DFT results

Formula & Symmetry & System & Method & Remark & Result & experimental value \\
\hline
Ga2Cr3O12 & R-3 & - & r²SCAN & - & shear modulus 27 GPa; elastic modulus 64 GPa & - \\
Ag2Ni3Mn3FePd(PO4)6 & C2 & temperature: 300 & Boltzmann equation in r2SCAN+U & without scattering by spins & average κ_lat (r2SCAN+U, 300 K) 1.44 W/(m K); lattice thermal conductivity along the least conductive direction at room temperature (BTE, r2SCAN+U) 1.19 W/(m K); ratio of maximum to minimum directional lattice thermal conductivity at room temperature from the Boltzmann transport equation with r2SCAN+U 1.38 & - \\
MnSiN2 & Pmc21 & - & r²SCAN & - & net spin moment 0.00 μB per atom & - \\
La3Cu3BiSb3 & C2 & (021) surface & r²SCAN & may be polar & surface energy γ 1.00 J/m^2 & - \\
KTlGeTe3 & Pnma & temperature: 300 & Boltzmann equation in PET-MAD, on a structure that the potential relaxed and DFT didn't & - & average lattice thermal conductivity at room temperature from the Boltzmann transport equation with a machine-learned potential 0.26 W/(m K); maximum directional lattice thermal conductivity κ_lat at room temperature (BTE with MLIP force constants) 0.28 W/(m K); Boltzmann-transport lattice thermal conductivity κl along the poorest-conducting direction at room temperature from a machine-learned force field 0.22 W/(m K); κL anisotropy (max/min) at room temperature from the phonon BTE with an ML potential 1.28; Tr(κL)/3 of the isotope-pure crystal at room temperature from the phonon Boltzmann equation with an ML interatomic potential 0.26 W/(m K); phonon ⟨Γ/ω⟩ at room temperature (MLIP, BTE) 4.92 % & - \\
alpha-tellurium(IV) oxide & - & - & HSE06+D3 & - & volume per atom 14.3 Å^3/atom & volume = 14.70 Å³/atom (diffraction) \\
Sn4O7 & P4_2/m & - & HSE & - & theoretical direct band gap 1.68 eV & - \\
magnesium titanium trioxide & R-3 & temperature: 300 & Boltzmann equation in PET-MAD, on a structure that the potential relaxed and DFT didn't & - & coherence (tunnelling) conductivity normalised to total κL at room temperature (BTE, MLIP force constants) 5.20 %; fraction of the scattering of heat-carrying phonons arising from four-phonon (4ph) processes at room temperature in a Boltzmann transport calculation with a machine learning interatomic potential (MLIP) 4.8 %; phonon mean free path at which the normalized cumulative κL reaches 0.5 (BTE with an MLFF, T = 300 K) 38.9 nm; κL along a at room temperature (MLIP, BTE) 12.40 W/(m K); κ_lat along the b axis at room temperature from the phonon Boltzmann equation with a machine-learned potential 12.40 W/(m K); lattice thermal conductivity along [001] at room temperature obtained by solving the BTE with MLIP force constants 12.49 W/(m K) & thermal conductivity = 6.7 W/(m K) (ceramic, 298 K, 1.7% porosity) \\
perovskite calcium metastannate & - & (140) slab & r²SCAN & - & surface energy γ 1.51 J/m^2 & - \\
chromium(III) tantalate & P-42_1m & - & r2SCAN+U & - & calculated density 7.54 g/cm³; energy above the lowest-energy combination of other phases -27 meV atom⁻¹ & - \\
InAlAs2 & R3m & - & r2SCAN+rVV10 & - & shear modulus 35 GPa; elastic modulus 90 GPa & - \\
HfGeTe & P4/nmm & - & r2SCAN+D4 & - & isolated-layer ionization energy IE (work function if metallic) 4.68 eV; vacuum level offset ΔE_vac between the two sides of an isolated layer 0.00 eV; theoretical band gap increase from bulk to freestanding monolayer 0.00 eV; areal magnetization of an isolated monolayer 0 μB per nm²; E_exf per unit area 19.5 meV Å⁻² & - \\
Ag3Au2In & R32 & - & r²SCAN & - & bulk modulus K 112 GPa & - \\
Rb4Bi3SbF16 & P1 & - & GGA-PBEsol & - & shear modulus 16 GPa; elastic modulus 40 GPa & - \\
Hf3CoRh2Bi3 & Imm2 & (010) slab, NM calculation & r²SCAN & - & surface energy γ 1.43 J/m^2 & - \\
GdIr3O6 & C2/m & - & r²SCAN & - & volume per atom 12.9 Å^3/atom & - \\